Computed values

Q: What does r²SCAN give for I2 K4 O9 [P63/mmc, #194]?
A: The bulk modulus is 34 GPa.

Q: What does r²SCAN give for cobalt silicide (Co3Si) [P63/mmc, #194]?
A: The bulk modulus is 219 GPa.

Q: What does r²SCAN give for the Ti-Rh-Al compound Ti6Rh7Al16 [Fm-3m, #225] (remark: In frozen waves, with the same functional and other k-points, the mode nearest to the one at 67i cm⁻¹ lies at 49i, so that frequency is doubtful)?
A: The bulk modulus is 153 GPa.

Task: estimate the r²SCAN result for A15 Nb3Ga [Pm-3n] (remark: In frozen waves, with the same functional and other k-points, the mode nearest to the one at 73i cm⁻¹ lies at 54i, so that frequency is doubtful).
Answer: bulk modulus 171 GPa
In the lab, it shows a bulk modulus of 198 GPa (powder).

Task: estimate the r²SCAN result for melilite-type Ca2ZnGe2O7.
Answer: bulk modulus 89 GPa

Task: estimate the r²SCAN result for lanthanum yttrium oxide (LaYO3) [Imma, #74].
Answer: bulk modulus 132 GPa

Q: What does r²SCAN give for Au1 Nb1 O8 P2 [C2/m, #12]?
A: The bulk modulus is 14 GPa.

Q: What does r²SCAN give for rock salt SnS [Fm-3m, #225]?
A: The bulk modulus is 58 GPa.
Measurements on SnS (Pnma) find a bulk modulus of 38.68 GPa (polycrystal, 97% dense, ultrasonic speeds).

Q: What does r²SCAN give for the W-Co compound WCo3 [P-6m2, #187]?
A: The bulk modulus is 223 GPa.

Q: What does r²SCAN give for cubic TiS2?
A: The bulk modulus is 54 GPa.
Measurements on TiS2 (P-3m1) find a bulk modulus of 45.9 GPa (by x-ray diffraction under pressure).

Task: estimate the r2SCAN+rVV10 result for Pb3SnTe4 [P4/mmm] (remark: In frozen waves, with the same functional and other k-points, the mode nearest to the one at 6i cm⁻¹ lies at 13, so that frequency is doubtful).
Answer: bulk modulus 45 GPa

Task: estimate the r²SCAN result for magnesium cobalt germanide (MgCo6Ge6) [P6/mmm, #191].
Answer: bulk modulus 173 GPa

Q: What does r2SCAN+U give for NASICON-type Na4Fe2(PO4)3 (remark: In frozen waves, with the same functional and other k-points, the mode nearest to the one at 229i cm⁻¹ lies at 185i, so that frequency is doubtful; In frozen waves, with the same functional and other k-points, the mode nearest to the one at 41 cm⁻¹ lies at 70, so that frequency is doubtful; In frozen waves, with the same functional and other k-points, the mode nearest to the one at 1155 cm⁻¹ lies at 1067, so that frequency is doubtful)?
A: The bulk modulus is 97 GPa.

Q: What does r²SCAN give for Mo3Al2C [P4132]?
A: The bulk modulus is 239 GPa.
Experiment gives it a bulk modulus of 221 GPa (β-Mn type, polycrystal, 298 K, Birch equation of state fit, high-pressure XRD).

Task: estimate the r²SCAN result for paraelectric LiTaO3.
Answer: bulk modulus 165 GPa
Experiment gives LiTaO3 (trigonal, R3c) a bulk modulus of 126.36 GPa (298 K, adiabatic, Hill average of single-crystal elastic constants).

Q: What does r²SCAN give for lead zirconium titanium oxide (Pb5Zr3Ti2O15) [Cmm2, #35]?
A: The bulk modulus is 106 GPa.